Computed values

crystal, space group, case, experiment, method, remark, result
Li2S, No. 62, -, -, r2SCAN+D3(BJ), -, static dielectric constant 12.4
Al9LaCa2, No. 166, -, -, r²SCAN, -, volume 20.5 Å³ per atom
L12 CuAu3, -, "+2% biaxial strain in the (110) plane, other dimensions held", -, HSE06, -, "energy relative to the unstrained cell 11.16 meV/atom; mean in-plane stress, positive in tension 5.326 GPa"
AlNaSe2, No. 164, -, -, HSE06, -, formation energy -1.13 eV per atom
YAcRb2Te4, No. 10, -, -, r²SCAN, -, formation energy -1.71 eV per atom
I4Br3F, No. 44, -, -, r2SCAN+D3(BJ), -, formation energy -0.53 eV per atom
ZnCu2I4, No. 111, -, -, HSE06, -, formation energy -0.61 eV per atom
SnMnNa2I6, No. 146, -, -, vdW-DF-C09, -, volume 35.8 Å³ per atom
AgRuLu2C, No. 123, on the lattice of La2RuAgC, -, PBEsol, -, "resistivity times mean free path, ρλ (along c) 9.981 10⁻¹⁶ Ω m²"
Zn3AuCdRh, No. 139, -, -, PBEsol, -, density of states within about 0.4 eV of the Fermi level 0.288 states/eV per atom; highest zone-centre vibration of the computed cell 237.9 cm⁻¹; energy of mixing from RhAu2Zn3 and RhCd2Zn3 in the P4/mmm structure -21.01 meV/atom
In2AuAg3Y2, No. 115, -, -, r²SCAN, -, formation energy -0.52 eV per atom
Al2In2SeTe3, No. 156, -, -, rVV10, -, lattice constant a 4.183 Å; lattice constant c 17.31 Å; density 4.719 g/cm³; mean distance to the nearest neighbour 2.713 Å
In2Ga2AlSb5, R3m, -, -, AM05, -, formation energy -0.09 eV per atom
Al2Ba3, No. 164, -, -, TM, -, volume 39.8 Å³ per atom
EuLaZnIn, Imm2, -, -, HSE12s, -, volume 30.5 Å³ per atom
Zn4CdTe5, No. 160, -, -, SevenNet-l3i5 (machine-learned potential), -, bulk modulus 42 GPa
alpha-quartz GeO2, No. 152, "+3% biaxial strain in the (0001) plane, other dimensions held", "unstrained GeO2 (hexagonal, quartz type, P3121): band gap 6.6 eV", HSE06, -, "theoretical smallest direct gap 5.486 eV; energy relative to the unstrained cell 6.114 meV/atom; mean in-plane stress, positive in tension 2.271 GPa"
PdNb2S6, C2/m, -, -, HISS, doubtful, theoretical smallest direct gap 0.738 eV
Mg2Cu3Bi, R-3m, -, -, HSE06, -, density of states within about 0.2 eV of the Fermi level 0.282 states/eV per atom
Nb3Ta2Ti, No. 123, +1.5% uniaxial strain along [110], -, OFR2, -, volume 17.6 Å³ per atom
Y3LaO4Br2I2, No. 107, -, -, r2SCAN+D3(BJ)-ATM, -, formation energy -3.27 eV per atom
alpha-SnS, -, +2% biaxial strain in the (100) plane, unstrained SnS (Pnma): volume 24.54 Å³/atom (diffraction), PBEsol, doubtful: it relaxed to a cell whose proportions differ from the given one's by over 8%, volume 24.0 Å³ per atom
TiTaN2, P-3m1, on the lattice of HfTaN2, -, PBEsol, -, density of states within about 0.2 eV of the Fermi level 0.592 states/eV per atom; mean Fermi velocity 3.320 10⁵ m/s
GaNiMo, No. 107, -, -, HSE06, -, lowest optical phonon at the zone centre (negative if imaginary) 157.1 cm⁻¹
SnSrO3, No. 63, -, SnSrO3 (Pnma): volume 13.13 Å³/atom (diffraction), MACE-MPA-0 (machine-learned potential), -, volume 13.8 Å³ per atom
NiPd2Sc3, No. 123, -2% uniaxial strain along [110], -, HSE06, -, lowest optical phonon at the zone centre (negative if imaginary) 73.84 cm⁻¹
Ga3In2BP6, No. 25, -, -, r²SCAN, -, hole mass (harmonic mean over directions) 0.254 m_e
RuTa5, No. 123, -, -, HSE06, doubtful: it includes the strain energy of another functional's geometry, formation energy -0.27 eV per atom
GaPOS3, P1, -1.2% uniaxial strain along [001], -, r²SCAN, -, volume 20.9 Å³ per atom
Zn4STe3, No. 38, -, -, PET-OMat-S (machine-learned potential), -, lowest optical phonon at the zone centre (negative if imaginary) 31.40 cm⁻¹
In2Te5, No. 87, -3% biaxial strain in the (001) plane, -, HSE06, without LO-TO splitting, highest zone-center phonon 195 cm⁻¹
Ag4Rb2KCsTe4, No. 107, -, -, HLE16, -, theoretical band gap 2.19 eV